DFT results

crystal, symmetry, system, functional, result, observed
yttrium aluminum garnet (YAG), -, -, GW (G₀W₀@r2SCAN), calculated band gap 7.42 eV, band gap 6.5 eV
nickelskutterudite (NiAs3), "Im-3, #204", -, r2SCAN, volume 18.1 Å³ per atom, -
matlockite-type strontium fluorochloride, -, -, r2SCAN, shear modulus 28 GPa; Young's modulus 71 GPa, -
Fe5Ni2, "C2/m, #12", -, PBEsol, volume 10.4 Å³ per atom, -
rocksalt lithium fluoride, -, -, r2SCAN, volume 7.9 Å³ per atom, volume 8.17 Å³/atom (diffraction)
C6N4 (tetracyanoethylene), "P21/c, #14", (0 0 1)-oriented surface, r2SCAN+D4, surface energy 0.11 J/m², -
AgSb2F12, P-1, (016) surface, r2SCAN+rVV10, surface energy 0.20 J/m², -
LiPrGe2, "Pnma, #62", (1 0 1)-oriented surface, r2SCAN, surface energy 0.93 J/m², -
CaSb2F8, "C2/m, #12", -, HSE06, calculated band gap 5.82 eV, -
KGdS2, "R-3m, #166", -, r2SCAN, formation energy -2.15 eV per atom, -
GaAsO4 (gallium arsenate), "C2221, #20", -, HSE06, calculated least direct gap 5.44 eV, -
YMn6Ge6, "P6/mmm, #191", -, r2SCAN, density 7.49 g/cm³; energy above competing phases 36 meV/atom; cohesive energy 3.88 eV/atom; states at Fermi level 0.26 per eV per atom, -
Ti3Si2, "P4/mbm, #127", (3 1 0)-oriented surface, r2SCAN, surface energy 2.37 J/m², -
RuB, P-6m2, -, r2SCAN, "strongest Raman line above 50 cm⁻¹ 543 cm⁻¹; highest vibration at Γ, without the longitudinal shift 543 cm⁻¹", -
alpha-bismuth telluride, -, no spin, r2SCAN+rVV10, formation energy -0.27 eV per atom, "Bi2Te3 (R-3m): formation enthalpy -77.4 kJ/mol, or -0.16 eV/atom (298 K)"
Sr5Bi2Te2Se6, P-3m1, -, r2SCAN+rVV10, volume 31.4 Å³ per atom, -
Mg2Ni6B, "Fm-3m, #225", -, r2SCAN, formation energy -0.23 eV per atom, -
MgHgO2, "R-3m, #166", -, the RPA on a second structure type (on r2SCAN's orbitals), relative energy of the chalcopyrite form by the RPA 123 meV per atom; absolute RPA energy difference from the chalcopyrite form 123 meV per atom, -
HfWO4, "P2/c, #13", -, r2SCAN, calculated band gap 0.32 eV, -
L21 Fe2TiGa, -, (1 1 0)-oriented surface, r2SCAN, work function 4.35 eV, -
InSn3Te4, P4/mmm, (001) surface, r2SCAN, surface energy 0.21 J/m², -
Ca2NiSi, "Amm2, #38", (0 0 1)-oriented surface, r2SCAN, surface energy 0.58 J/m², -
sillenite Bi12TiO20, -, -, r2SCAN, density 8.96 g/cm³; energy above competing phases -8 meV/atom; cohesive energy 4.18 eV/atom, "density 9.1 g/cm³ (sillenite, single crystal, pycnometry)"
Mo3Ir, Pm-3n, (321) surface, r2SCAN, surface energy 3.00 J/m², -